Crystal  Space group  Case  Functional  Remark  Result  expt.
Zr2PtNiSi4  Pm  -2% biaxial strain in the (001) plane  DFT (PBE)  -  a-axis lattice constant 5.200 Å; b-axis lattice constant 3.896 Å; c-axis lattice parameter 5.928 Å; mass density 7.586 g/cc; mean nearest-neighbour (NN) spacing 2.517 Å; shortest bond length from Ni to its first coordination sphere 2.415 Å  -
wurtzite ZnS  -  -  DFT (PBE)  -  low-frequency dielectric constant 9  ZnS (F-43m): static permittivity 8.32 (experimental value quoted from earlier work)
Na2ZnSnO4  C2/m  -  DFT (LDA)  -  volume 11 Å³/atom  -
Cr2GaC MAX phase  -  +1.5% uniaxial strain along [1-100]  PW91  -  electronic density of states near the Fermi level (within about 0.2 eV) 0.852 states/eV per atom  -
Rb2CdF2Cl2  P4/mmm  -  r2SCAN+D3(BJ)  -  mass density 3.530 g/cc; mean nearest-neighbour (NN) spacing 2.568 Å; a-axis lattice constant 4.557 Å; c-axis lattice parameter 8.886 Å; mean distance between the rubidium site and the 8 closest atoms 3.143 Å  -
Nb7Co6  R-3m  -  MACE-MPA-0 (machine-learned potential)  -  volume 14 Å³/atom  -
orthorhombic SrZrO3  Pnma  -  LAK  doubtful: it includes the strain energy of another functional's geometry  enthalpy of formation -3.7 eV atom⁻¹  formation enthalpy -1767.3 kJ/mol (298 K)
Ga2AlN3  R3  -  vdW-DF2  -  calculated smallest direct gap 2.605 eV  Ga2AlN3 (alloy, P63mc): band gap 4.09 eV (film, photoluminescence peak)